beta-N4Si3, (0001) surface, 4.4 Å film by HSE06@PBE → electron affinity (EA) 4.08 eV [measured: N4Si3 (amorphous): electron affinity 2.1 eV]
CrB-type YbSi (Cmcm), (001) surface, 15.3 Å film by DFT-PBEsol → density of electronic states g(E) within roughly 0.2 eV on either side of the Fermi level 0.265 states/eV per atom
LiNaSe (No. 216), (110) surface, 13.8 Å film by DFT-PBE (remark: doubtful: the cells may differ in a second way, such as a distortion that only some of them made, so their differences needn't come from the stated change) → calculated band gap Eg 2.31 eV
Si2N2O (Cmc21), Ge substituting for Si, 1 in 12 by MACE-MPA-0 (machine-learned potential) → substitutional energy 2.85 eV
CaMnSi (No. 129), V_Ca^×, 24-atom cell by DFT-PBEsol → average outward breathing displacement of the defect's nearest neighbours -0.018 angstrom, largest host-atom relaxation distance 0.188 angstrom
HfSi4Ti (No. 12), (001) surface, 6.4 Å film by PET-MAD-S 1.6 (machine-learned potential) → surface energy per unit area 1.70 J/m2
GeO4Ti (No. 65), (010) surface, 12.9 Å film by DFT-PBE → E_vac − E_VBM 7.93 eV
TaMoS2Te2 (P-6m2), V substituting for Ta, 1 in 4 by DFT-PBE (remark: doubtful: it includes the strain energy of another functional's geometry) → substitutional energy -0.20 eV
Be2Cd2Mg3S8Zn (No. 3) by TPSS (remark: doubtful: it includes the strain energy of another functional's geometry) → ΔE_mix vs. Cmm2 Mg3Cd2Zn3S8 and Cmm2 Mg3Cd2Be3S8 -7.527 meV per atom
SrTiO3 (Amm2), neutral O vacancy (5-fold site), 30-atom cell by DFT-PBE (remark: doubtful) → calculated widest band gap in the vicinity of the Fermi level 2.063 eV [measured: undoped SrTiO3 (perovskite, Pm-3m): band gap 3.3 eV]
AlInPSb (No. 160), (11-20) surface, 8.5 Å film by DFT-PBEsol → electron affinity (EA) 4.08 eV
WMoS2Se2 (P3m1) by PBE+D3(BJ) → a 3.214 angstrom, cell length c 12.40 angstrom
CNbTa (No. 156), Ta_Nb^×, 27-atom cell by DFT-PBEsol → average outward breathing displacement of the defect's nearest neighbours -0.007 angstrom, largest host-atom relaxation distance 0.007 angstrom
Pt (Fm-3m) by DFT-PBEsol → a 3.913 angstrom, ρ_calc 21.63 g/cc, average distance from each atom to its closest neighbor 2.767 angstrom, average nearest-neighbor distance around Pt (CN = 12) 2.767 angstrom [measured: a = 3.92 Å (cubic), density 21.45 g/cm³ (pure)]
Co3Ni3P4 (Pmm2), neutral P-on-Co antisite (site 2 of 2), 30-atom cell by DFT-PBE → average outward breathing displacement of the defect's nearest neighbours -0.013 angstrom, largest host-atom relaxation distance 0.303 angstrom
Ir2Si2Zn (No. 164), (0001) surface, 11.0 Å film by WC → calculated band gap Eg 0.00 eV
SnGeS2Se2 (Pm), sheet, 1 layer by r²SCAN+D3(BJ) (remark: doubtful) → electron affinity (EA) 5.72 eV
CdMgO3Zn (No. 156), V_Zn^×, 24-atom cell by PBE+D3 → total magnetic moment per cell 2 μB, maximum local spin moment 0.236 μB
Al5GaN6 (No. 157), (10-10) surface, 14.1 Å film by DFT (LDA) (remark: doubtful: it includes the strain energy of another functional's geometry) → surface energy per unit area 2.72 J/m2
AuBr, 2D slab by DFT-PBEsol → electron affinity (EA) 3.24 eV
C3N4Ti7 (No. 160) by MACE-MPA-0 (machine-learned potential) → C44 207.5 GPa, ν_VRH 0.215
CdMgO2 (No. 123) by DFT-r2SCAN → mean atomic volume 11.6 Å^3/atom
CHf3N2 (No. 71), (001) surface, 14.5 Å film by DFT (LDA) → calculated band gap Eg 0.00 eV
PdPtS2Se2 (No. 2) by TPSS → calculated widest band gap in the vicinity of the Fermi level 0.390 eV, calculated gap between the highest occupied and lowest unoccupied levels 0.390 eV